DFT results

formula	symmetry	system	theory	remark	result	measured
trigonal Ti2C	R-3m	-	GGA-PBEsol	-	cell parameter a 3.053 angstrom; unit-cell edge length c 14.32 angstrom; mass density 4.645 g/cm^3; avg. NN distance r_NN 2.095 angstrom	-
WVS2Se2	-	2D sheet, on the lattice of NbWS2Se2	GGA-PBE	doubtful: the average over energy may be far from the value at the Fermi level itself, and can even change the other way	density of states within about 0.2 eV of the Fermi energy 0.451 states/eV per atom	-
tetragonal tin magnesium oxide SnMgO2	P4mm	-	mBJ	-	conduction-band effective mass 0.57 m0	-
Al2NP	P3m1	+2.4% uniaxial strain along [1-100], other dimensions held	GGA-PBE	doubtful: the k-mesh, or the interpolation on it, may be too coarse; without LO-TO splitting	highest optical phonon frequency at Γ 623 cm-1	-
tetragonal calcium palladium cobalt antimonide CaPdCoSb2	P-4m2	-	optB88-vdW	-	magnetic moment per atom 0.00 μ_B/atom	-
cubic lead germanide PbGe	F-43m	on the lattice of SnGe	optB88-vdW	-	theoretical band gap E_g 0.00 eV	-
orthorhombic Mn-Cu-Zn compound Mn3CuZn4	Cmmm	-	GGA-PBEsol	-	magnetic moment per atom 1.05 μ_B/atom	-
InAgCs2Cl6 double perovskite	Fm-3m	-	GGA-PBEsol	-	volume 28.0 Å³ per atom	volume 28.68 Å³/atom (213 K, diffraction)